SnGeSi4 (P3m1) | optB88-vdW (remark: doubtful: the gap is so narrow that the bands may be inverted) | conduction-band effective mass: 0.28 m_0
Rh2O3(II)-type indium(III) oxide | DFT-r2SCAN | volume: 12.3 Å3/atom; vs measured: In2O3 (R-3c): volume 12.61 Å³/atom (diffraction)
LaRu2SiAs (I4mm) | DFT-r2SCAN | mean density of states in a window of roughly ±0.2 eV centred on E_F: 0.425 states/eV per atom
SrCa4O5 (C2/m), -1.6% biaxial strain in the (001) plane | MACE-MPA-0 (machine-learned potential) | total energy per atom referenced to zero strain: 5.471 meV per atom | half-trace of the in-plane stress tensor (compression negative): -3.801 GPa